First-principles data

Crystal, Symmetry, experiment, Functional, V/N [Å^3/atom]
gallium orthoniobate, "C2/m, monoclinic", GaNbO4 (C2): volume = 12.59 Å³/atom (diffraction), r²SCAN, 12
K6CdTe4, "P6_3mc, hexagonal", -, r2SCAN+rVV10, 39
Ho2IrGe, Amm2, -, r²SCAN, 22
TaTe5, "Cmcm, orthorhombic", -, vdW-DF-cx, 30
Li6TlPb, "R-3m, rhombohedral", -, r2SCAN+rVV10, 18
LaAg40Sb7S32, "Cm, monoclinic", -, r2SCANh, 21
Sr2MnZrO6, Fm-3m, -, HSE06, 12
Pb7Ti16SnO48, "C2/m, monoclinic", -, B3LYP, 12